First-principles data

When Y3Ir2Pd (P4/mmm) is calculated with DFT-PBEsol, the computed band gap is 0.0 eV.
When CuGe2As3 (Cc) is calculated with HISS, the computed band gap is 0.5 eV.
We ran DFT-HSE06 on Mo2SSe2Te (P3m1) and found that its computed band gap is 0.0 eV.
When SnSi2 (I-4m2) ((001) biaxial strain, ε = -1%) is calculated with GLLB-SC, the computed band gap is 0.6 eV.
We ran GW (G₀W₀@r2SCAN) on ordered InTe0.5Se0.5 (R3m) and found that its computed band gap is 0.9 eV.
We ran DFT-PBEsol on beta-Sn (I41/amd) (uniaxially strained by -3.6% along [100]) and found that its computed band gap is 0.0 eV. As measured, unstrained Sn (I41/amd) has a band gap of 0 eV (a metal, no gap).
We ran DD-r2SCANH on Sr5Se3STe (Cm) and found that its computed band gap is 3.7 eV.
When Al4N3As (Pmm2) (at the lattice parameters of Ga4N3As) is calculated with HSE12s, the computed band gap is 0.0 eV.
When ZrAgZn2 (P4/mmm) is calculated with DFT-HSE06, the computed band gap is 0.0 eV.
We ran DFT-PBEsol on LaYCu4 (F-43m) and found that its computed band gap is 0.0 eV.
We ran DFT-HSE06 on Ti4C2SbTe (P-6m2) (at the lattice parameters of Hf4C2SbTe) and found that its computed band gap is 0.0 eV.
When Ba2CdAl2O6 (C2/m) is calculated with DFT-HSE06, the computed band gap is 3.6 eV.
When InAl6Sb3As4 (C2/m) (at 4 GPa) is calculated with DFT (LDA), the computed band gap is 0.0 eV.
We ran DD-r2SCANH on RbAgC2 (P4/mmm) (on the lattice of KAgC2) and found that its computed band gap is 4.6 eV.
When W2V3 (Fmmm) is calculated with DFT-HSE06, the computed band gap is 0.0 eV.
We ran MS-PBEl on SrEuPt2Ge6 (Amm2) and found that its computed band gap is 0.0 eV.